Calculated properties

When LiBaBr2Cl in Cmcm is calculated with DFT (r2SCAN), the cell volume per atom is 28.0 Å3/atom.

We ran DFT (r2SCAN) on Ca$_3$BN$_3$ in Cmcm, orthorhombic and found that its cell volume per atom is 13.4 Å3/atom. When Ca3BN3 (P4/mmm) is measured, the volume is 14.78 Å³/atom (diffraction).

We ran DFT (r2SCAN) on Mn$_2$Zn in I4/mmm, tetragonal and found that its formation energy from the elements is -0.09 eV atom⁻¹.

When Fe$_2$RhP in I$\bar{4}$, tetragonal is calculated with DFT (r2SCAN), the cell volume per atom is 12.1 Å3/atom.